{"formula": "AuDyGe", "sg": "P63mc", "xc": "PBE", "calculated electronic band gap [eV]": 0.00}
{"formula": "CoRhAl2", "sg": "P4/mmm", "case": "at 12 GPa", "xc": "PBE", "calculated electronic band gap [eV]": 0.00}
{"formula": "GeSiO4", "sg": "Cmmm", "case": "+1% [100] uniaxial strain", "xc": "HSE06@PBE", "calculated electronic band gap [eV]": 4.99}
{"formula": "Zn6SSe3Te2", "sg": "P3m1", "case": "at p = 3 GPa", "xc": "PBE", "calculated electronic band gap [eV]": 0.44}
{"formula": "Re2AgZn", "sg": "P4/mmm", "xc": "PBEsol", "calculated electronic band gap [eV]": 0.00}
{"formula": "TiB12C2", "sg": "R-3m", "xc": "PBEsol", "calculated electronic band gap [eV]": 0.00}
{"formula": "SrHfSi3O9", "sg": "P-6c2", "case": "on the lattice of BaHfSi3O9", "xc": "LDA", "calculated electronic band gap [eV]": 4.34}
{"formula": "Sn4Cu3Au", "sg": "C2/m", "case": "shear strain of +4.5% between the [010] and [100] directions", "xc": "LDA", "calculated electronic band gap [eV]": 0.00}
{"formula": "Ni2NH", "sg": "P-4m2", "case": "at 4 GPa", "xc": "BLYP", "calculated electronic band gap [eV]": 0.00}
{"formula": "rock-salt YbSe", "sg": "Fm-3m", "case": "+2% biaxial strain parallel to (001)", "xc": "HSE06", "remark": "4f levels left out", "calculated electronic band gap [eV]": 2.71, "expt.": "unstrained YbSe (Fm-3m): band gap = 1.45 eV (upper end of a quoted experimental range)"}
{"formula": "tetragonal InTe", "sg": "I4/mcm", "case": "+4.5% shear strain between [001] and [100]", "xc": "PBE", "calculated electronic band gap [eV]": 0.00, "expt.": "unstrained InTe (tetragonal TlSe-type, I4/mcm): band gap = 0.4 eV (77 K, scanning tunnelling spectroscopy)"}
{"formula": "CsK2ScV2O8", "sg": "P-3m1", "case": "-1% uniaxial strain along [11-20]", "xc": "PBE", "calculated electronic band gap [eV]": 3.06}